Calculated properties

Co2Nd2BaSi2 in I4/mmm, #139 | r2SCAN+rVV10 | volume: 25.0 Å³ per atom
GaNi10V3 in C2/m, #12 | r²SCAN | shear modulus: 94 GPa | Young's modulus: 248 GPa
SrY6ThON7 in P4/mmm | r2SCAN+rVV10 | bulk modulus: 160 GPa
WMg3O6 in R3, #146, neutral Vac_O center | r²SCAN | change of the net moment by a vacancy: 0.00 μB
BaSiN2 in Cmce, #64, (010) face | r²SCAN (remark: on (010), O next to Ba, H to N) | energy of H2O's fragments side by side in r2SCAN: -1.02 eV
AlLiP2Se6 in P-31c, #163 | r²SCAN | density: 3.92 g/cm³ | energy above competing phases: -40 meV/atom | cohesive energy: 3.32 eV/atom
SnNa2S3 in C2/m, #12 | r²SCAN | volume: 21.1 Å³ per atom
lead hafnate in R-3, #148 | r²SCAN | volume: 17.4 Å³ per atom [expt.: PbHfO3 (Pbam): volume 13.97 Å³/atom (diffraction)]
InGaN2 in P-4 | r²SCAN | shear modulus: 77 GPa | Young's modulus: 200 GPa
Cr4GaB4 in Immm | r²SCAN | largest atomic moment: 1.17 μB | magnetisation: 0.00 T | size of the spin polarisation at Fermi level: 0.00 % | lead of parallel spins over the best other order: -45 meV per magnetic atom
Al5Sc4La6BO24 in I-4c2, #120 | an estimate of Ce³⁺'s light (r2SCAN+U ΔSCF and a learned potential's force constants) | estimated Stokes shift of Ce³⁺: 0.44 eV | estimated width of each of Ce³⁺'s two emission bands at 300 K: 291 meV
K2H6C3(HCO3)2 in C2/c, #15 | r2SCAN+rVV10 | formation energy: -1.00 eV per atom
ZnCaSe2 in P3m1, #156 | r2SCAN+rVV10 | formation energy: -1.42 eV per atom
Ta18As5Se4 in P4/nmm | r2SCAN+rVV10 | bulk modulus: 98 GPa
thallium(I) tungstate in P-3m1, #164, (11-22) face | r2SCAN+rVV10 | surface energy: 0.30 J/m²
Ac2Pd6Si in P-3m1, (01-12) surface | r²SCAN | surface energy: 1.12 J/m²
Bi2O5S in P1, #1, (20-1) face | r²SCAN | surface energy: 0.41 J/m²
Sm63Na in Fm-3m, #225, treated as non-magnetic | r²SCAN | volume: 34.0 Å³ per atom
Ga2Ir5Ba2 in R-3m, #166, (10-14) face | r²SCAN | surface energy: 1.17 J/m²
lithium gallium oxide in P-3m1, #164, (0001) face | r2SCAN+rVV10 | ionization potential: 8.42 eV
Pt3Np in P6_3/mmc, #194 | PBEsol | net magnetic moment: 0.75 μB per atom
Ta24ScAs16S16 in Pm, #6 | r²SCAN | bulk modulus: 107 GPa
Na2NiGa6Al20O41 in C2/m | HSE06 (remark: the magnetic order is undecided) | largest atomic moment: 1.68 μB | magnetisation: 0.03 T
AlNiPt2 in P4/mmm, #123 | r²SCAN | formation energy: -0.71 eV per atom
AlCuLi in P-3m1, #164 | r²SCAN | shear modulus: 61 GPa | Young's modulus: 146 GPa
Al2GaBaLiN4 in P4_2/m, #84 | r2SCAN+U, at the ground state's structure | estimated depth of Ce³⁺'s 5d level below the conduction band: 0.47 eV
MoSiN3H in R3m, #160 | r2SCAN+D4 | density: 4.83 g/cm³ | energy above competing phases: -9 meV/atom
NaBa8Cu3As7O32S in P1, #1 | r2SCAN+U, with HSE06's ε∞ | highest vibration at Γ, with the longitudinal shift: 1174 cm⁻¹
orthorhombic barium disilicate | r2SCAN+rVV10 | shear modulus: 37 GPa | Young's modulus: 93 GPa
GdGe39AsSe32S7 in P1, #1 | r²SCAN | formation energy: -0.21 eV per atom
AlBiTe3 in P2_1/m, #11 | r2SCAN+rVV10 | net magnetic moment: 0.00 μB per atom
MgAl2SiO6 in R3 | r2SCAN+rVV10 | formation energy: -3.17 eV per atom